Calculated properties

uzonite (tetraarsenic pentasulfide), (001) slab; r²SCAN+rVV10; surface energy γ 0.19 J/m²
L12 CrNi3; r²SCAN; modulus of rigidity 92 GPa; E 238 GPa
HfOS (hafnium oxysulfide) in P2_13, No. 198, V(O)× center; r²SCAN with the RPA's correction; RPA-corrected E_f(V_O) 6.39 eV
ordered Mg0.2Zn0.8S in I-4, No. 82; HSE; computed E_g (direct) 3.64 eV
Sr3AlSb3 in Cmce, No. 64; r²SCAN (remark: another defect is cheaper); formation energy of the most stable exchange antisite pair 3.13 eV
KBiO2 in C2/c, No. 15; r²SCAN; volumetric mass density 6.08 g/cm³; energy relative to the most stable decomposition products -42 meV/atom; cohesive energy E_c 3.70 eV atom⁻¹
Tb4PTe3 in Cmmm, No. 65; r²SCAN; modulus of rigidity 40 GPa; E 101 GPa
Mg2SiO4 (magnesium orthosilicate) in Fd-3m, No. 227; r²SCAN; modulus of rigidity 129 GPa; E 316 GPa [lab value: shear modulus 119 GPa (ringwoodite, anhydrous); Mg2SiO4 (Pnma): Young's modulus 198 GPa (296 K, from the bulk modulus and Poisson's ratio measured by Chung)]
TaFeSi in Pnma, No. 62, spin polarisation off; r²SCAN; average volume per atom 13.2 Å³/atom
SbB15Se16 in Cm, no spin; r²SCAN+D4; E_f -0.10 eV atom⁻¹
Be4Te3Se in P-4m2, (114) surface; r²SCAN (remark: on (114), C next to Be, H to Be and Te); r2SCAN E_act for CH4_ads dissociation 1.59 eV; r2SCAN activation energy for CH4 dissociation from the gas phase 1.518 eV; TS energy for CH4 bond scission calculated with the r2SCAN meta-GGA 1.52 eV
La2ZnSnO6 in P2_1/c, No. 14; HSE; average volume per atom 13.1 Å³/atom
Ti2SnO6 in P42/mnm; r²SCAN; E_f -2.81 eV atom⁻¹
LiYW2O8 (lithium yttrium tungstate) in P2/c, No. 13; DD-r²SCANH with spin-orbit coupling; offset of the lowest direct gap above the band gap computed with DD-r²SCANH 0.11 eV
Sr2BiO4 in Pbam, No. 55, (011) slab; r²SCAN; surface energy γ 0.64 J/m²
CdZn2S3 in Cc, In on Cd's site; a hydrogen-like model (on r²SCAN's band mass) (remark: a hydrogen-like estimate); depth of the defect donor level from the conduction band edge (HSE06 hybrid functional) 0.03 eV; HSE06 trap depth of the deepest defect level, relative to the nearest band edge 0.03 eV
Sr4GaSb in Pmn2_1, No. 31, (110) slab; r²SCAN+rVV10; vacuum work function 2.65 eV
LiSb3O8 in P2_1/c, No. 14, (010) slab; r²SCAN; surface energy γ 1.48 J/m²
HfGe in Pnma, No. 62, N(i) center; GGA-PBEsol; binding energy of a single interstitial N atom -0.14 eV; volume change on inserting one N atom 8.9 Å^3; net cell magnetic moment change ΔM for one added N atom 0.00 μB
GaHf6N3 in P2_1/m, No. 11, (30-1) slab; LDA; surface energy γ 1.97 J/m²
Tl3SbO7 in Cmcm, No. 63; r²SCAN; average volume per atom 13.3 Å³/atom
enargite-type Cu3SbS4; HSE; computed E_g (direct) 0.48 eV; computed energy gap including spin-orbit interaction 0.48 eV [lab value: Cu3SbS4 (I-42m): optical gap 0.9 eV (roughly, at room temperature, by diffuse reflectance, on a polycrystal); Cu3SbS4 (famatinite, I-42m): band gap 0.74 eV (298 K)]
CrFe15P64 in C2; r²SCAN (remark: the magnetic order is undecided); largest site-resolved magnetic moment 1.74 μB; spontaneous magnetization 0.02 T; min(E_non-FM) − E_FM 0.0 meV per magnetic atom
BaSi2O5 in Pnma; an estimate of Ce³⁺'s light (PBEsol ΔSCF and a learned potential's force constants); estimated ΔE_Stokes(Ce³⁺) 0.22 eV; est. emission FWHM per band (Ce³⁺ doublet, 300 K) 188 meV
ordered MgTe0.75S0.25 in I-42m, No. 121; HSE06 with spin-orbit coupling where it matters, averaged at 300 K, over all directions; average hole effective mass (HSE06) 1.40 m_e
Si4Se3S in Pmn21; HSE; E_f 0.12 eV atom⁻¹
YNiRuSi2 in I-4m2; r²SCAN; volumetric mass density 6.50 g/cm³; energy relative to the most stable decomposition products 15 meV/atom; cohesive energy E_c 5.79 eV atom⁻¹; Fermi-level density of states 0.47 per eV per atom
La6Rh3Pd in P2_1/m, No. 11; r²SCAN+rVV10; bulk modulus B_0 49 GPa
CdClF in R-3m, No. 166; r²SCAN+rVV10; average volume per atom 18.7 Å³/atom
TiGa2Al in P4/mmm, (111) surface; r²SCAN (remark: on (111), C next to Ti, H to Al and Ti); r2SCAN energy of CH4 fragments coadsorbed on neighboring sites 1.18 eV
ordered PbSe0.5S0.5 in R-3m, No. 166, V(Pb)× center, Pb-rich chemical potentials; r²SCAN+rVV10; formation energy 1.97 eV
Ta2Fe3Ge in P6_3/mmc, No. 194; r²SCAN; volumetric mass density 12.26 g/cm³; energy relative to the most stable decomposition products -43 meV/atom; cohesive energy E_c 5.85 eV atom⁻¹; Fermi-level density of states 0.90 per eV per atom